First-principles data

When In2Si2O7 (indium pyrosilicate) (C2/m) is calculated with r2SCAN+rVV10, the atomic volume is 11.9 A^3/atom. Measurements on it find a volume of 11.89 Å³/atom (300 K, diffraction).
When ZrCrB (P4/nmm) is calculated with SevenNet-0 (machine-learned potential), the atomic volume is 13.0 A^3/atom.
We ran r2SCAN+D3(BJ) on Ca2MgS3 (Immm) and found that its atomic volume is 20.9 A^3/atom.
When InAlTe3 (P2_1/c) is calculated with DFT (r2SCAN), the atomic volume is 35.0 A^3/atom.
We ran DFT (r2SCAN) on ScRuNiSi2 (I-4m2) and found that its atomic volume is 14.6 A^3/atom.
When LaH2Cl (C2/m) is calculated with PET-MAD-S 1.6+D3(BJ) (machine-learned potential), the atomic volume is 17.3 A^3/atom.
When IrB (P-6m2) is calculated with r2SCAN+SOC, the atomic volume is 10.8 A^3/atom.
When LaRuIrAsP (C222_1) is calculated with DFT (r2SCAN), the atomic volume is 18.7 A^3/atom.
When La3Pt2Ge2 (Immm) is calculated with PET-MAD-S 1.6 (machine-learned potential), the atomic volume is 25.3 A^3/atom.
We ran hybrid DFT (HSE06) on Cu2CdSiSe3Te (Cm) and found that its atomic volume is 24.0 A^3/atom.
When HfTi2Si2 (P4/mbm) is calculated with PET-OMat-S (machine-learned potential), the atomic volume is 16.2 A^3/atom.
When CsRb2TaS2Se2 (Fmm2) is calculated with DFT (PBEsol), the atomic volume is 34.7 A^3/atom.
We ran hybrid DFT (HSE06) on LaNbO4 (lanthanum orthoniobate) (Cmc2_1) and found that its atomic volume is 13.6 A^3/atom. Experiment gives LaNbO4 (C2/c) a volume of 13.85 Å³/atom (diffraction).
We ran DFT (r2SCAN) on ordered CdSe0.5Te0.5 (Cm) and found that its atomic volume is 32.0 A^3/atom.
When HfTi3Ta4Cr4 (P2/m) is calculated with SevenNet-0 (machine-learned potential), the atomic volume is 15.9 A^3/atom.
We ran hybrid DFT (HSE06) on Cs2BaI4 (C2/m) and found that its atomic volume is 54.8 A^3/atom.
We ran r2SCAN+rVV10 on Fe2BiSbO8 (Immm) (remark: not the ground state) and found that its atomic volume is 11.5 A^3/atom.
When DyAlO3 (dysprosium orthoaluminate) (Pnma) is calculated with DFT (PBEsol), the atomic volume is 10.1 A^3/atom.
We ran DFT (r2SCAN) on BaRuV2O8 (P-3m1) and found that its atomic volume is 15.6 A^3/atom.
We ran DFT (PBEsol) on rocksalt plutonium selenide and found that its atomic volume is 24.1 A^3/atom. In the lab, it shows a volume of 24.05 Å³/atom (diffraction).
When HfTi2MoN4 (P2/m) is calculated with DFT (PBEsol), the atomic volume is 10.0 A^3/atom.
We ran PET-OMat-S (machine-learned potential) on Ti3Ir2Pd (P4/mmm) and found that its atomic volume is 15.3 A^3/atom.
When Nb6Mn5Ru (Immm) is calculated with DFT (r2SCAN), the atomic volume is 14.5 A^3/atom.
When In2Ag12AlGa (I4/mmm) is calculated with PET-MAD-S 1.6 (machine-learned potential), the atomic volume is 17.7 A^3/atom.